When O6SrV2 (Pnma) is measured, the volume is 12.49 Å³/atom (diffraction). trigonal O6SrV2 (P-31m, no. 162) was studied in MACE-MPA-0 (machine-learned potential), where its V/N equals 13.4 Å³/atom.
orthorhombic AgNaO2 (Cmcm, no. 63) was studied in r²SCAN, where its direction-averaged hole mass mh (harmonic mean) equals 2.031 m_e.
In the lab, CsCuNpS3 (Cmcm) shows a volume of 25.55 Å³/atom (100 K, diffraction). orthorhombic CsCuNpS3 (Cmcm, no. 63) was studied in PBEsol, where its V/N equals 24.9 Å³/atom.
Within rSCAN, hexagonal Ge2Zr (P6_222, no. 180) is found to have a ΔEf of -0.52 eV atom⁻¹.
Within HSE06, trigonal C6N6Na2Pt (P-31m, no. 162) (+0.5% biaxial strain in the (0001) plane) is found to have a strain perpendicular to the (0001) plane of -0.489 %.
Within LDA, tetragonal F4K2O2Te (I4/m, no. 87) (on the lattice of Rb2TeO2F4) is found to have a calculated minimum direct band gap of 3.285 eV.
orthorhombic Ir4LiMgSn4 (Pmm2, no. 25) (-0.75% biaxial strain in the (001) plane) was studied in PBEsol, where its electronic density of states near the Fermi level (within about 0.2 eV) equals 0.412 states/eV per atom and its mean biaxial stress (tension positive) equals -1.209 GPa.
tetragonal AgAu2InSb2 (P-4m2, no. 115) was studied in PBEsol, where its V/N equals 23.2 Å³/atom.
Within PBEsol, tetragonal FeGa2 (P4/mmm, no. 123) (remark: not the ground state; doubtful) is found to have an electronic density of states near the Fermi level (within about 0.2 eV) of 0.705 states/eV per atom and an avg. Fermi velocity vF of 4.023 10⁵ m/s.
As measured, unstrained La2Ni3 (Cmce) has a volume of 19.68 Å³/atom (diffraction). Within MACE-MPA-0 (machine-learned potential), La2Ni3 (Cmce) (+1% uniaxial strain along [001]) is found to have a V/N of 19.4 Å³/atom.
monoclinic CdMnTe2 (Cm, no. 8) was studied in r²SCAN, where its V/N equals 33.4 Å³/atom.
orthorhombic CaCdCu4O6 (Pmm2, no. 25) was studied in r2SCAN+D3(BJ), where its calculated band gap equals 0.00 eV.